Computed values

trigonal SrCoSeO6 (P312), (11-20) surface plane, 4.9 Å thick layer | HISS | largest spin moment on one atom 1.862 μB
rhombohedral BaOsF6 (R-3), (11-20) surface plane, 7.5 Å thick layer | r2SCAN | largest spin moment on one atom 1.152 μB
monoclinic Sc6IrCo5 (C2/m) | PBEsol (remark: doubtful) | largest spin moment on one atom 0.183 μB
hexagonal HNiOCl (P63mc), (11-20) surface plane, 8.3 Å thick layer | r2SCAN+rVV10 | largest spin moment on one atom 1.656 μB
TlCoBiCl6 (P312), (11-20) surface, 13.4 Å film | HSE06 | largest spin moment on one atom 2.724 μB
cubic Mn2O3 (Ia-3) | LDA | largest spin moment on one atom 3.986 μB [measured: Mn2O3 (Pbca): ordered moment 3.1 μB (for Mn, 2 K, neutron powder diffraction)]
cubic HfFe2Ge (Fm-3m), (110) surface plane, 8.4 Å thick layer | PBEsol (remark: doubtful) | largest spin moment on one atom 0.748 μB
EuZnSbF, slab cut parallel to the (100) plane, thickness t ≈ 8 Å | HSEsol | largest spin moment on one atom 6.740 μB